DFT results

Within PET-OMat-S (machine-learned potential), NiAuSn8 intermetallic (space group C222) is found to have a bulk elastic modulus of 49 GPa.

Within DFT-PBEsol, ordered LaBr2.5Cl0.5 (space group Pm) is found to have a bulk elastic modulus of 32 GPa.

Within DFT-PBEsol, the copper aluminum indium oxide Cu3AlIn2O6 (space group C2/m) is found to have a bulk elastic modulus of 149 GPa.

Within SevenNet-0 (machine-learned potential), YTaO4 (space group P21) is found to have a bulk elastic modulus of 158 GPa.

the indium gallium aluminum phosphide In5GaAl2P8 (space group Fmm2) was studied in SevenNet-l3i5 (machine-learned potential), where its bulk elastic modulus equals 64 GPa.

Within MACE-MPA-0 (machine-learned potential), the hafnium titanium vanadium oxide HfTiV2O8 (space group P1) is found to have a bulk elastic modulus of 164 GPa.

Within rVV10, SnPbGe2Se4 (space group Pm) is found to have a bulk elastic modulus of 29 GPa.

Within PET-OMat-S (machine-learned potential), the tantalum nickel silicide TaNiSi (space group F-43m) is found to have a bulk elastic modulus of 197 GPa.

Mg2Cu3Ag (space group R-3m) was studied in PET-OMat-S (machine-learned potential), where its bulk elastic modulus equals 84 GPa.

InAl2P3 (space group P3m1) was studied in PET-OMat-S+D3(BJ) (machine-learned potential), where its bulk elastic modulus equals 80 GPa.

Within DFT-PBEsol, ordered AlP0.4As0.6 (space group I-4m2) is found to have a bulk elastic modulus of 78 GPa.

Ga2Al3PAs4 (space group I-4m2) was studied in DFT-PBEsol, where its bulk elastic modulus equals 74 GPa.

Within PET-MAD-S 1.6 (machine-learned potential), Ta4MoWC2N4 (space group Cm) is found to have a bulk elastic modulus of 287 GPa.

CaCdF4 (space group Pmmn) was studied in PBEsol+D3, where its bulk elastic modulus equals 95 GPa.

Within DFT-PBEsol, NaTlGeF6 (space group F-43m) is found to have a bulk elastic modulus of 36 GPa.

Within PET-MAD-S 1.6 (machine-learned potential), Al3InGa2P2Sb4 (space group C2) is found to have a bulk elastic modulus of 57 GPa.

Within DFT-PBEsol, Ru3TiAl2 (space group P-3m1) is found to have a bulk elastic modulus of 227 GPa.

InGa3Sb3As (space group Amm2) was studied in PET-OMat-S (machine-learned potential), where its bulk elastic modulus equals 44 GPa.

Within PET-OMat-S (machine-learned potential), the scandium gallium indium nitride Sc3GaIn2N6 (space group Pm) is found to have a bulk elastic modulus of 154 GPa.

cubic TaC was studied in PET-OMAD-S (machine-learned potential), where its bulk elastic modulus equals 307 GPa. When it is measured, the bulk modulus is 344 GPa (room-temperature experiment of Brown et al. 1966).

Within PET-OMat-S (machine-learned potential), TaNbAsP (space group Imm2) is found to have a bulk elastic modulus of 181 GPa.

CoAl6 intermetallic (space group I4/mmm) was studied in SevenNet-l3i5 (machine-learned potential), where its bulk elastic modulus equals 106 GPa.

Within PET-MAD-S 1.6+D3(BJ) (machine-learned potential), Mo3Se2S4 (space group P1) is found to have a bulk elastic modulus of 46 GPa.

Within PET-OMat-S (machine-learned potential), BaMg2Tl intermetallic (space group Fm-3m) is found to have a bulk elastic modulus of 22 GPa.

Within PET-OMAD-S (machine-learned potential), In2Al2As3Sb (space group Amm2) is found to have a bulk elastic modulus of 55 GPa.

Within rev-vdW-DF2, MoSeTe (space group P-6m2) is found to have a bulk elastic modulus of 45 GPa.

Within DFT-PBE, CdO (space group F-43m) is found to have a bulk elastic modulus of 92 GPa. As measured, CdO (Fm-3m) has a bulk modulus of 150 GPa (powder, high-pressure X-ray diffraction).

Within SevenNet-l3i5 (machine-learned potential), the chromium iron cobalt boride Cr4FeCoB4 (space group P4/m) is found to have a bulk elastic modulus of 306 GPa.

cubic perovskite BaSnO3 was studied in DFT-PBE, where its bulk elastic modulus equals 134 GPa. In experiments on it, the bulk modulus is 146 GPa (cubic, ceramic).

Within PET-MAD-S 1.6+D3(BJ) (machine-learned potential), W3S4Se2 (space group Cm) is found to have a bulk elastic modulus of 59 GPa.

HfTiGeSi3 (space group C2) was studied in PET-OMat-S (machine-learned potential), where its bulk elastic modulus equals 127 GPa.

the tantalum niobium carbide Ta5NbC6 (space group P2/m) was studied in PET-OMat-S (machine-learned potential), where its bulk elastic modulus equals 312 GPa.